GGA-PBEsol gives LaNiIn2Si in Imm2 a theoretical energy gap of 0.00 eV.
mTASK predicts that MgZnO2 in P3m1 (+4.5% uniaxial strain along [0001], other dimensions held) has a theoretical energy gap of 3.41 eV. As measured, MgZnO2 (alloy, P63mc) has a band gap of 4.5 eV (film).
HSE predicts that NbCo5 in Cmmm (remark: doubtful: the cell isn't fully relaxed) has a theoretical energy gap of 0.00 eV.
HSE predicts that LaCuS2 in Pmma has a theoretical energy gap of 1.01 eV.
OFR2 predicts that half-Heusler LiAlGe has a theoretical energy gap of 0.19 eV.
HSE predicts that ordered In0.75Ga0.25Sb0.5As1.5 in P3m1 has a theoretical energy gap of 0.00 eV.
r2SCAN+rVV10+SOC predicts that TaVSn2 in I4mm (at 2 GPa) has a theoretical energy gap of 0.00 eV.
r²SCAN gives Ti2Pt2GeSn in R3m a theoretical energy gap of 0.98 eV.
PBEsol+DMFT gives ScTiV2P2 in I4mm a theoretical energy gap of 0.00 eV.
evGW0@r2SCAN predicts that AlB2PAs2 in Imm2 (-1% uniaxial strain along [010]) has a theoretical energy gap of 1.33 eV.
QSGW predicts that CsCl-type H4NF has a theoretical energy gap of 12.04 eV.
r2SCAN+rVV10 predicts that AlN (aluminum nitride) has a theoretical energy gap of 4.92 eV. As measured, it has a band gap of 6.1 eV (wurtzite, 0 K).
DFT-LDA gives VNO in P21/c a theoretical energy gap of 0.49 eV.
HSE gives Sn2PtS3Se3 in Cm (+2% biaxial strain in the (001) plane) a theoretical energy gap of 1.44 eV.
r2SCAN+SOC predicts that CdInGa4 in I-4m2 has a theoretical energy gap of 0.00 eV.
GGA-PBEsol gives GaAl2P2Sb in I-4m2 (at 1 GPa) a theoretical energy gap of 0.87 eV.